Q: What does PBEsol+SOC give for TiNiCo4 in F-43m?
A: The net magnetic moment μ is 0.9 μB per atom.

Q: What does r2SCAN meta-GGA give for B2 NiMn in Pm-3m (remark: without LO-TO splitting)?
A: The highest optical phonon frequency at Γ is 262 cm⁻¹.

Task: estimate the DFT (PBEsol) result for Cs2 O3 Sn2 in R-3m (remark: without LO-TO splitting).
Answer: highest optical phonon frequency at Γ 647 cm⁻¹

Task: estimate the HSE06 hybrid DFT result for Al2 B6 Ga1 in R-3m.
Answer: V/N 9 A^3/atom

Q: What does PET-OMat-S+D3(BJ) (machine-learned potential) give for Al2 As4 Ga3 Sb1 in R3m?
A: The formation energy from the elements is -0.2 eV/atom.

Q: What does HSE06 hybrid DFT give for Al1 As1 Se1 Zn1 in R3m (-1.5% biaxial strain in the (0001) plane, other dimensions held)?
A: The calculated minimum direct band gap is 2.547 eV.

Task: estimate the PET-MAD-S 1.6 (machine-learned potential) result for Ge5 Si1 Sn2 in Cm (+3% biaxial strain in the (001) plane, other dimensions held).
Answer: minimum optical phonon frequency ω_min at the Γ point (imaginary modes negative) 56.74 cm⁻¹

Q: What does r2SCAN meta-GGA give for Hf6 N2 O1 in P-31m (at 2.5 GPa) (remark: without LO-TO splitting)?
A: The highest optical phonon frequency at Γ is 530 cm⁻¹.

Task: estimate the r2SCAN+rVV10 result for α-germanium(II) selenide in Pnma (+1% uniaxial strain along [010], other dimensions held).
Answer: minimum optical phonon frequency ω_min at the Γ point (imaginary modes negative) 32.87 cm⁻¹

Q: What does HSE12 give for Cd2 Pb2 S1 Se3 in P3m1?
A: The calculated minimum direct band gap is 2.263 eV and the mh* (harmonic average over directions) is 0.700 m_0.

Q: What does r2SCAN meta-GGA give for F6 Ge1 Mn1 in P-1?
A: The K0 is 24 GPa.

Task: estimate the WC result for Al5 Si3 Sr2 in P-4m2 (on the lattice of Sr2Ga3Al5) (remark: doubtful).
Answer: density of states N(E) averaged over approximately EF ± 0.2 eV 0.389 states/eV per atom

Q: What does TPSS give for Nb1 Zn6 Zr1 in P4/mmm?
A: The density of states N(E) averaged over approximately EF ± 0.2 eV is 0.512 states/eV per atom.

Q: What does DFT (PBEsol) give for Au1 In4 Sb5 in Imm2?
A: The V/N is 33 A^3/atom.

Task: estimate the HSE06 hybrid DFT result for ZrP in Fm-3m.
Answer: calculated band-gap energy 0.0 eV

As measured, unstrained Al2O3 (R-3c) has a volume of 8.48 Å³/atom (diffraction).
Q: What does DFT (PBEsol) give for aluminum(III) oxide in R3m (+1.5% biaxial strain in the (0001) plane)?
A: The V/N is 9 A^3/atom.